First-principles data

Ag3In in Pm-3m (on the lattice of Cd3In) was studied in PET-OMat-S (machine-learned potential), where its lowest ω$_{opt}$(Γ) (< 0 if imaginary) equals 13.67 1/cm.
Within PBE, cubic TiCoZn$_2$ in Fm$\bar{3}$m is found to have an average DOS within approximately ±0.2 eV of the Fermi level of 0.595 states/eV per atom and a Fermi-surface average of v$_F$ of 3.362 10⁵ m/s.
Na$_2$SO$_4$-V ((001)-plane biaxial strain: -1.5%) was studied in PBEsol (remark: doubtful), where its hole conductivity effective mass (directional harmonic mean) equals 3.850 m₀.
trigonal MoReS$_3$Te in P3m1 was studied in r²SCAN, where its average DOS within approximately ±0.2 eV of the Fermi level equals 0.445 states/eV per atom.
rhombohedral Ga$_4$BAs$_5$ in R3m was studied in PET-OMAD-S (machine-learned potential) (remark: without LO-TO splitting), where its highest-frequency Γ mode without LO–TO splitting equals 619 1/cm.
Within HSE06@PBE, a sheet of SnS2 is found to have a CBM depth below vacuum of 4.90 eV.
hexagonal WSTe in P$\bar{6}$m2 ((0001)-plane biaxial strain: +2.4%) was studied in PBE+D3(BJ), where its out-of-plane strain normal to (0001) equals -0.874 %.
Ta2Nb2C2TeS in Pmm2 (+3% uniaxial strain along [010]) was studied in PBEsol, where its average DOS within approximately ±0.2 eV of the Fermi level equals 0.283 states/eV per atom.
Within PBE+D3(BJ), Sb2Te3 in R-3m is found to have a unit-cell parameter a of 4.264 Å, a cell length c of 29.74 Å, a density of 6.662 g/cm^3, a mean nearest-neighbour (NN) spacing of 3.029 Å, a smallest first-neighbour distance of tellurium of 3.000 Å and a maximum first-shell Te–neighbour separation r$_{max}$ of 3.145 Å. Measurements on it find a = 4.25 Å and a density of 6.44 g/cm³ (tetradymite).
orthorhombic Ru$_3$Ni$_2$ in Immm was studied in PBE, where its density equals 10.95 g/cm^3, its mean nearest-neighbour (NN) spacing equals 2.541 Å, its unit-cell parameter a equals 2.650 Å, its unit-cell parameter b equals 3.721 Å, its cell length c equals 12.94 Å and its average distance from the Ru site to its 12 nearest neighbors equals 2.633 Å.
hexagonal Ti$_4$InAlN$_2$ in P$\bar{6}$m2 was studied in PET-OMAD-S (machine-learned potential) (remark: without LO-TO splitting), where its highest-frequency Γ mode without LO–TO splitting equals 605 1/cm.
Within PBEsol, a sheet of Hf2TiS5Se is found to have a CBM depth below vacuum of 5.56 eV.
Within LDA, In2ClI in Amm2 is found to have a hole conductivity effective mass (directional harmonic mean) of 0.264 m₀.
Within PET-OMat-S (machine-learned potential), trigonal MgCd$_2$ZnS$_4$ in P3m1 is found to have a V/N of 23.9 Å³ per atom.
LaLuO3 in P3m1 was studied in GW (G0W0@PBE) (remark: doubtful: a single step from semilocal orbitals may not be sound here), where its theoretical band-gap energy equals 5.33 eV. When LaLuO3 (perovskite, Pnma) is measured, the optical gap is 5.6 eV.
Within PBE+D3(BJ), RbK5I6 in C2/m is found to have a lowest ω$_{opt}$(Γ) (< 0 if imaginary) of 36.12 1/cm.
Within PBEsol, C15 KBi$_2$ is found to have a theoretical band-gap energy of 0.00 eV. Experimentally, it has a band gap of 0 eV (a metal, no gap).
Within PBE, orthorhombic CoNiGe$_2$ in Pmc2$_1$ is found to have a maximum first-shell Co–neighbour separation r$_{max}$ of 2.890 Å.
Within HSEsol, rhombohedral TiSn$_3$S$_8$ in R$\bar{3}$m is found to have a theoretical minimum direct band gap of 1.340 eV.
NiAs-type MnSb in P63/mmc was studied in PBE, where its V/N equals 20.3 Å³ per atom. Measurements on it find a volume of 21.57 Å³/atom (diffraction).
Within PBEsol, tetragonal WSi$_2$ (-1% strain applied along the [001] axis) is found to have a unit-cell parameter a of 3.210 Å, a cell length c of 7.742 Å, a density of 9.994 g/cm^3, a mean nearest-neighbour (NN) spacing of 2.573 Å, a smallest first-neighbour distance of silicon of 2.566 Å and a maximum first-shell Si–neighbour separation r$_{max}$ of 2.618 Å. In experiments on unstrained WSi2 (I4/mmm), the density is 9.8 g/cm³. In experiments on unstrained WSi2 (MoSi2 type, I4/mmm), a = 3.212, c = 7.835 Å.
KTlI2 in P-3m1 was studied in SevenNet-l3i5 (machine-learned potential) (remark: without LO-TO splitting), where its highest-frequency Γ mode without LO–TO splitting equals 100 1/cm.
monoclinic AlBN$_2$ in Cm was studied in PBE, where its unit-cell parameter a equals 11.40 Å, its unit-cell parameter b equals 2.676 Å, its cell length c equals 4.902 Å, its density equals 3.090 g/cm^3, its mean nearest-neighbour (NN) spacing equals 1.592 Å and its β (conventional cell) equals 108.9 deg.
tetragonal Ba$_3$Si$_2$ in P4$_3$2$_1$2 was studied in HSE06, where its theoretical minimum direct band gap equals 0.916 eV.